- rocksalt calcium selenide: HSE06 hybrid DFT theoretical lowest direct bandgap 4.04 eV, density 3.76 g/cm3, formation energy with respect to competing phases -1161 meV atom⁻¹ [lab value: smallest direct gap 4.9 eV, density 3.82 g/cm³]
- ScBeB4 [Cmmm]: DFT-LDA reflectivity at 58.4 nm (TDDFT) 25.6 %, reflectivity at 30.4 nm (TDDFT) 2.43 %, attenuation length at a wavelength of 58.4 nm from time-dependent DFT 11.0 nm, attenuation length at a wavelength of 30.4 nm from time-dependent DFT 11.7 nm
- Co2CrWB2 [Pmn21, No. 31], wavelength: 450, thickness: 10: PBEsol, from the optical spectrum intraband plasma energy ħω_p 1.76 eV
- Mg4CaSb2Te2 [R-3m, No. 166]: optB86b-vdW mean atomic volume 27.4 Å³ per atom
- Na5CrP2O8F2 [P-3, No. 147]: r2SCAN+U (remark: the magnetic order is undecided) largest local moment 2.41 μ_B, saturation magnetization 0.16 T
- Ga6K2Ge [P6/m, No. 175]: DFT (PBE) mean atomic volume 33.6 Å³ per atom
- hexagonal epsilon-niobium mononitride: DFT (PBEsol) bulk resistivity at room temperature 17.1 μΩ-cm [lab value: NbN (phase not stated): resistivity 60 μΩ cm (293 K)]
- AlGaCr4Lu2 [R-3m, No. 166]: r2SCAN+rVV10 hole effective mass in the heaviest direction 0.77 m_0, VB1–VB2 splitting at the VBM 0.00 eV, minimum energy separation to the next conduction band for states near the CBM 0.27 eV, minimum VB1–VB2 splitting over states near the VBM 0.00 eV
- LiLu2In [Fm-3m]: linear response in PBEsol electron-phonon interaction constant λ 0.12
- La2SI [R-3m, No. 166]: r2SCAN+rVV10 magnetic moment 0.00 μB per atom
- cesium silver antimony iodide [Fm-3m, No. 225]: r2SCAN+rVV10 density 4.95 g/cm3, formation energy with respect to competing phases 14 meV atom⁻¹, cohesion energy 2.57 eV per atom
- KF3 [I4/mcm, No. 140], temperature: 300: PET-OMAD, anharmonic (SCPH), static frequency at 300 K (on a structure that the potential relaxed and DFT didn't) static frequency of the lowest-lying zone-centre optic mode at 300 K by SCPH with a machine-learning interatomic potential 58 1/cm
- Ruddlesden-Popper barium orthostannate [I4/mmm, No. 139], temperature: 300, carriers: electrons, doping: 19: r2SCAN meta-GGA μe (AMSET, 300 K, second-best axis) 53 cm² V⁻¹ s⁻¹, relative contribution of polar optical phonons to electron scattering in the pure crystal at 300 K 98 %, AMSET-calculated mobility at 300 K for an electron concentration of 10¹⁹ cm⁻³ 72 cm² V⁻¹ s⁻¹, electrical conductivity σ calculated with AMSET for 10¹⁹ cm⁻³ electron doping at 300 K 116 S/cm, peak n-type ZT at 300 K with an assumed lattice thermal conductivity 0.08, deformation potential constant E1 for electrons 5.8 eV
- WNbO4 [P21, No. 4]: r2SCAN meta-GGA magnetic moment 0.00 μB per atom
- NbTaAg2O6 [R3, No. 146]: r2SCAN meta-GGA ε∞ 6.04, min. optical phonon freq. 66 1/cm, highest phonon frequency at Γ with the non-analytical term correction 908 1/cm, maximum refractive index n over all polarization directions 2.48, largest principal Born effective charge of Ta 8.42 e
- GaYGe [I41md, No. 109]: r2SCAN+rVV10, for the best-conducting or the mean polarisation (remark: above a zero of ε1 at 0.21 eV that is too damped to count) energy of the first plasmon for the polarisation of highest conductivity or averaged over polarisations 15.20 eV
- V12Zr2P7 [P-6, No. 174]: DFT (PBEsol) mean atomic volume 13.1 Å³ per atom
- Ti2ZrO [Cmmm, No. 65]: anisotropic Eliashberg theory in PBEsol anisotropic Eliashberg Tc 0.2 K
- KNaS [Pnma]: r2SCAN meta-GGA magnetic moment 0.00 μB per atom
- Cu3BaTe3 [P63/m, No. 176]: r2SCAN meta-GGA formation energy from the elements -0.56 eV per atom
- SrTa2O6 [P-31m], no spin: r2SCAN meta-GGA density 6.98 g/cm3, cohesion energy 7.12 eV per atom
- CdBa2As2 [Cmc21, No. 36]: HSE06 hybrid DFT theoretical band gap 1.02 eV
- Sb2TeSe2 [P-3m1, No. 164]: r2SCAN+rVV10 theoretical band gap 0.58 eV
- Fe3Se2S4 [P21/c], temperature: 600, doping: 21: a constant relaxation time in r2SCAN with spin-orbit coupling thermoelectric power for 10²¹ electrons/cm³ at 600 K assuming a constant relaxation time -216 μV/K, Seebeck coefficient at 600 K and a hole concentration of 10²¹ cm⁻³ in the constant relaxation time approximation 181 μV/K